Calculated properties

* MgNb4O10 (P1): r2SCAN meta-GGA average volume per atom 12 Å³ per atom
* Rh6Ga5 (I4/mmm): r2SCAN meta-GGA average volume per atom 14 Å³ per atom
* MnFe4Ga (P-1): r2SCAN meta-GGA average volume per atom 13 Å³ per atom
* Sr2Ir3O8 (C2/m): r2SCAN meta-GGA average volume per atom 14 Å³ per atom
* Y3InO6 (R-3): r2SCAN meta-GGA average volume per atom 14 Å³ per atom
* PbZrO4 (P2/c): r2SCAN meta-GGA average volume per atom 13 Å³ per atom
* MnGa4O8 (C2/m): r2SCAN meta-GGA average volume per atom 11 Å³ per atom
* La3Co2Ga3 (Cmcm): r2SCAN meta-GGA average volume per atom 22 Å³ per atom
* GeSi2S6 (C2/c): r2SCAN meta-GGA average volume per atom 23 Å³ per atom
* MgCdZn2Se4 (I-42m): r2SCAN meta-GGA average volume per atom 25 Å³ per atom
* LaAg2Al3 (P6/mmm): r2SCAN meta-GGA average volume per atom 20 Å³ per atom
* Cu2ZnIn2S5 (Cm): r2SCAN meta-GGA average volume per atom 21 Å³ per atom
* Ag2Al5 (R-3m): r2SCAN meta-GGA average volume per atom 16 Å³ per atom
* layered lithium niobite: r2SCAN meta-GGA average volume per atom 10 Å³ per atom [measured: volume = 9.66 Å³/atom (diffraction)]
* AlOF (aluminum fluoride oxide) (Pnma): r2SCAN meta-GGA average volume per atom 10 Å³ per atom
* La3RhPd (P21/c): r2SCAN meta-GGA average volume per atom 28 Å³ per atom
* Mg3GaN (Pm-3m): r2SCAN meta-GGA average volume per atom 15 Å³ per atom
* Ru3IrO8 (Immm): r2SCAN meta-GGA average volume per atom 10 Å³ per atom
* Cu2MnSiSe4 (Pmn21): r2SCAN meta-GGA average volume per atom 22 Å³ per atom
* Ba2ZnSi2O7 (P-421m): r2SCAN meta-GGA average volume per atom 15 Å³ per atom [measured: Ba2ZnSi2O7 (C2/c): volume = 14.81 Å³/atom (293 K, diffraction)]
* Ta2NbC2 (C2/c): r2SCAN meta-GGA average volume per atom 13 Å³ per atom
* Ac2MnO5 (Pnma): r²SCAN+rVV10 average volume per atom 13 Å³ per atom
* CaSeO3 (calcium selenite) (P21): r2SCAN meta-GGA average volume per atom 17 Å³ per atom
* SiI2Cl (C2/m): r2SCAN meta-GGA average volume per atom 42 Å³ per atom